Computed values

Formula, Space group, Case, Method, Volume per atom [Å³/atom], experiment
ordered Sn0.5Ge0.5, "P63mc, No. 186", uniaxial strain ∥ [0001]: -1%, SCAN, 28.6, -
ZnSiAs2, R3m, at 6 GPa, GGA-PBEsol, 20.0, -
Br4 In1 Rb2 Tl1, "P2/m, No. 10", -, GGA-PBEsol, 37.5, -
As1 Li1 Pd5, "P4/mmm, No. 123", -, GGA-PBEsol, 15.0, -
Ag1 Bi2 Cu1 Se4, "I-4, No. 82", at 4 GPa, DFT-LDA, 26.7, -
chalcopyrite CdSiAs2, I-42d, -1% biaxial strain in the (100) plane, HSE, 23.7, -
η-Mn3N2, -, biaxially strained by +1.5% in the (001) plane, PET-OMat-S (machine-learned potential), 9.9, -
O4 Sr1 U1, "R-3m, No. 166", -, MACE-MPA-0 (machine-learned potential), 14.1, -
Co3 Pt1 Si8, "Pm-3m, No. 221", -, HSE, 13.2, -
Cd2Mg4S5Se, R3m, -, r2SCAN+D3(BJ), 23.8, -
AgAl2S3I, Cm, -, OFR2, 23.9, -
Sb3 Sc4 Se1, "Pmm2, No. 25", -, r2SCAN+SOC, 24.7, -
ScNbCr4, F-43m, -, MS-B86bl, 14.0, -
As2 Hf1 Ni1 Sr1, "I-4m2, No. 119", -, r²SCAN, 21.7, -
ordered Al0.75Ga0.25P0.5As0.5, "Amm2, No. 38", uniaxial strain ∥ [100]: -1.6%, GGA-PBEsol, 21.4, -
Ag1 Br6 Ge1 Tl1, "P312, No. 149", -, SevenNet-l3i5 (machine-learned potential), 34.4, -
Bi2 S2 Se1, "Immm, No. 71", -, GGA-PBEsol, 29.5, -
Ga1 Ge1 Nb10, "C2/m, No. 12", -, PET-MAD-S 1.6 (machine-learned potential), 17.6, -
4H-Ge, -, uniaxial strain ∥ [11-20]: -2.4%, HSE, 22.6, "unstrained Ge (Fd-3m): volume 22.63 Å³/atom (298 K, diffraction)"
Mo1 N1 Ti1, "P4/nmm, No. 129", -, r2SCAN+SOC, 11.8, -
Be1 Cu2 S4 Si1, "I-42m, No. 121", biaxially strained by +2% in the (100) plane, r2SCAN+D4, 16.7, -
Hf1 Sc1 W4, "F-43m, No. 216", -, GGA-PBEsol, 17.9, -
Ag3 Cd1, "P-6m2, No. 187", -, MS-PBEl, 18.0, -
FrCs4HBr4, I4/m, -, GGA-PBEsol, 44.5, -